Computed values

## Cu4Ag5 in I4/mmm
EAM (force field) results
G_VRH: 35.22 GPa
E_VRH: 96.12 GPa
elastic stiffness constant C11: 178.7 GPa
elastic stiffness constant C12: 70.19 GPa
elastic stiffness constant C13: 105.3 GPa
elastic stiffness constant C33: 144.3 GPa

## Mg2Y3 in P4/mmm, P = 3 GPa
revTPSS results
589 nm reflectivity: 55.23 %
refractive index at a wavelength of 589 nm: 2.796
imaginary part of the refractive index at 589 nm: 3.252
imaginary part of the refractive index at 193 nm: 2.012

## HfPtS2Se2 in Cm
rVV10 results
bulk modulus: 36 GPa

## AgSbS2 in Pnma
r²SCAN results
electron effective mass: 0.36 m₀

## NiS2F2 in C2/m
rev-vdW-DF2 results
magnetization M: 0.35 μ_B/atom

## Ag2Bi2ZrO4Se2 in I4/mmm
LDA+U results
theoretical minimum direct band gap: 0.991 eV

## TaCr2 in P63/mmc
r²SCAN results
atomic volume: 13.7 Å^3/atom
experiment: volume 14.11 Å³/atom (diffraction)

## VIrCoSn in F-43m
SevenNet-0 (machine-learned potential) results
E_form: -0.19 eV/atom

## Ni3Ag2In in C2, P = 10 GPa
HSE06 results
density of states within about 0.2 eV of the Fermi energy: 0.368 states/eV per atom

## C14H18Br2At2N2 in P-1, -0.75% uniaxial strain along [100]
r²SCAN results
longest N bond length in the first coordination shell: 1.354 Å

## HfTe5 in Cmcm, -1.5% uniaxial strain along [100]
PET-MAD-S 1.6+D3(BJ) (machine-learned potential) results
energy relative to the unstrained structure: 1.460 meV per atom
applied uniaxial stress (σ > 0 for tension): -0.944 GPa

## C8H6BrN3O2 in P-1
r2SCAN+rVV10 results
remark: doubtful: the cell isn't fully relaxed
electron effective mass: 4.43 m₀

## TiFePt2 in I4/mmm
r²SCAN results
E_form: -0.78 eV/atom

## Cr2NiGe in P4/mmm
PBEsol+DMFT results
theoretical band gap: 0.00 eV

## LiBSe2 in I-42d, uniaxial strain ε = -0.5% along [001]
LDA results
atomic volume: 16.9 Å^3/atom

## BaAu2SiSe4 in I222
MACE-MPA-0 (machine-learned potential) results
atomic volume: 29.0 Å^3/atom